First-principles data

PtPd2Cd (C2/m), +1.5% biaxial strain in the (100) plane; PET-MAD-S 1.6 (machine-learned potential); V/N 16.3 A^3/atom
HfN8Si5 (I-4); PET-OMat-S (machine-learned potential); V/N 10.7 A^3/atom
cubic perovskite KO3Ta, +1% biaxial strain in the (001) plane; SevenNet-l3i5 (machine-learned potential); V/N 13.3 A^3/atom [lab value: unstrained KO3Ta (Pm-3m): volume 12.69 Å³/atom (298 K, diffraction)]
AlNbO6Pb2 (P4/mmm), +3.6% biaxial strain in the (110) plane; MACE-MPA-0 (machine-learned potential); V/N 13.4 A^3/atom